Computed values

We ran SCAN on MgCdSn2O6 [Pmn21] and found that its calculated band gap is 2.12 eV.
When gamma-PbCsCl3 is calculated with DFT-PBE, the formation energy is -1.56 eV/atom.
We ran DFT-PBE on NiCuZn2 [Pmmm] (-2.4% biaxial strain in the (010) plane) and found that its density of states within about 0.2 eV of the Fermi level is 0.415 states/eV per atom, its mean Fermi velocity is 6.436 10⁵ m/s, its energy relative to the unstrained cell is 2.178 meV/atom and its mean in-plane stress, positive in tension is -1.536 GPa.
When ScP2S4I [P4/mmm] (at 3 GPa) is calculated with DFT-r2SCAN, the volume is 23.3 Å³/atom.
When TiLi4CO6 [C2] is calculated with DFT-r2SCAN, the formation energy is -2.34 eV/atom.
We ran CHGNet 0.3.0 (machine-learned potential) on MoTiN2 [P-6m2] and found that its volume is 10.0 Å³/atom.
We ran DFT-PBEsol on Hg5CdTe6 [C2] and found that its hole mass (harmonic mean over directions) is 0.570 m_e.
When WMo7N8 [P-6m2] is calculated with MACE-MPA-0 (machine-learned potential), the lowest optical phonon at the zone centre (negative if imaginary) is 57.88 cm⁻¹.
When ZrO2 [P42/nmc] is calculated with DFT-PBE, the density is 5.905 g/cm³, the mean distance to the nearest neighbour is 2.080 Å, the lattice constant a is 3.623 Å, the lattice constant c is 5.280 Å and the shortest distance from Zr to another atom is 2.080 Å. As measured, ZrO2 (P42/nmc) has a density of 6.1 g/cm³ (tetragonal) and a = 3.599, c = 5.159 Å (powder X-ray diffraction).
We ran LAK on Al2InGaO6 [R3] and found that its calculated band gap is 4.07 eV.
When Cd2RhV [Fm-3m] is calculated with MACE-MPA-0 (machine-learned potential), the lowest optical phonon at the zone centre (negative if imaginary) is 107.4 cm⁻¹.
When 8H-ZnS [P63mc] (at 4 GPa) is calculated with DFT-PBEsol, the change in volume is -4.471 %.
When PdNi3Si4 [Pm] (+3% biaxial strain in the (001) plane, other dimensions held) is calculated with DFT-PBE, the density of states within about 0.2 eV of the Fermi level is 0.283 states/eV per atom.
We ran GW (G₀W₀@PBE) on zinc-blende AlP and found that its calculated smallest direct gap is 4.036 eV. In experiments on it, the smallest direct gap is 3.6 eV (298 K, at zone centre).
We ran TPSS on ScPb2NbO6 [Pmm2] (-0.8% uniaxial strain along [010]) (remark: doubtful) and found that its hole mass (harmonic mean over directions) is 0.548 m_e.
When YLuO3 [P3m1] (-1% biaxial strain in the (0001) plane) is calculated with DFT-r2SCAN, the strain normal to the (0001) plane is 1.136 %.